Computed values

At the GGA-PBEsol level, hexagonal CsCuTe (space group P63/mmc) (remark: without LO-TO splitting) shows a maximum zone-center phonon frequency (no LO-TO splitting) of 175 cm^-1. When SrCuO2 (Cmcm) is measured, the optical gap is 1.42 eV (roughly, for light polarised along the Cu–O chains, at 300 K, by optical absorption and photoreflectance, on a single crystal). According to HISS, orthorhombic SrCuO2 (remark: doubtful) has a calculated bandgap of 1.54 eV. According to vdW-DF-cx, Li2YInSeS3 (space group Pm) has a mean atomic volume of 20.1 Å³/atom. At the r²SCAN level, tetragonal ordered MgS0.8Te0.2 (space group I-4m2) (+0.75% biaxial strain in the (001) plane) shows a mean atomic volume of 24.7 Å³/atom. According to HSE, trigonal ordered Hf0.5Ti0.5S0.5Se1.5 (space group P3m1) (at 1.5 GPa) (remark: doubtful) has a calculated smallest direct gap of 0.728 eV. At the GGA-PBEsol level, hexagonal YScCO (space group P63mc) (on the lattice of YAlCO) shows an ε(0) of 17.2. Experiment gives unstrained GaN (P63mc) a band gap of 3.4 eV (bulk). According to HSE, gallium nitride (+3% biaxial strain in the (11-20) plane) has a calculated bandgap of 2.64 eV. In experiments on BaAg5 (P6/mmm), the volume is 21.94 Å³/atom (diffraction). According to HSE, hexagonal BaAg5 (space group P6/mmm) has a mean atomic volume of 23.5 Å³/atom. According to r²SCAN, cubic Cs2NaGaH6 (space group Fm-3m) has an ε(0) of 10.6. At the GGA-PBEsol level, cubic Sr3BiO (space group Pm-3m) shows a DOS within ~0.2 eV of E_F of 0.560 states/eV per atom, a Hill shear modulus of 23.01 GPa, a Young's modulus E in the Hill approximation of 58.29 GPa, an elastic stiffness c11 of 68.65 GPa, an elastic stiffness c12 of 28.10 GPa and an elastic stiffness c44 of 25.04 GPa. Experiment gives ScVO4 (zircon, I41/amd) a bulk modulus of 178 GPa (300 K, high-pressure powder XRD). At the PET-OMAD-S+D3(BJ) (machine-learned potential) level, orthorhombic scandium vanadate (space group Cmcm) shows a bulk modulus B_0 of 89 GPa. At the mBEEF level, trigonal KLiPdCl6 (space group P312) shows a formation energy of -1.29 eV per atom. At the HSE level, D022 TaPd3 (space group I4/mmm) (+2.4% uniaxial strain along [100]) shows a DOS within ~0.2 eV of E_F of 0.276 states/eV per atom, a mean carrier speed at the Fermi energy of 6.794 10⁵ m/s, an E(ε) − E(0) of 4.405 meV atom⁻¹ and a uniaxial stress (+ tensile, − compressive) of 3.949 GPa. According to OFR2, rhombohedral TiNb5N6 (space group R32) has a DOS within ~0.4 eV of E_F of 0.332 states/eV per atom. According to LDA, layered LiMoO2 (space group R-3m) (at 6 GPa) has a DOS within ~0.2 eV of E_F of 0.229 states/eV per atom and a mean carrier speed at the Fermi energy of 6.862 10⁵ m/s. At the r2SCAN+rVV10 level, In6N5P (space group P31m) shows a mean atomic volume of 16.8 Å³/atom. According to GGA-PBEsol, orthorhombic La3YBi4 (space group Cmmm) has a lowest q = 0 optical phonon frequency ν_opt (minus sign if imaginary) of 46.56 cm^-1. According to r²SCAN, monoclinic Sc2GaCu3O6 (space group C2/m) has a formation energy of -2.23 eV per atom. At the r2SCAN+SOC level, SrCuZn2In (space group Imm2) shows a DOS within ~0.2 eV of E_F of 0.499 states/eV per atom. At the LDA level, orthorhombic AuMg3Zn2 (space group Amm2) shows a formation energy of -0.24 eV per atom. According to rSCAN, orthorhombic Ga2AlP2As (space group Imm2) (remark: doubtful: it includes the strain energy of another functional's geometry) has a formation energy of -0.57 eV per atom. According to PET-OMAD-S (machine-learned potential), ZnInGaTe4 (space group I-4) has a bulk modulus B_0 of 31 GPa. According to GGA-PBEsol, rhombohedral ordered In0.5Ga0.5N (space group R-3m) (at 3 GPa) (remark: without LO-TO splitting) has a maximum zone-center phonon frequency (no LO-TO splitting) of 575 cm^-1. At the r2SCAN+D3(BJ)-ATM level, trigonal Sn2SiS3Se3 (space group P3m1) shows a lowest q = 0 optical phonon frequency ν_opt (minus sign if imaginary) of 18.19 cm^-1.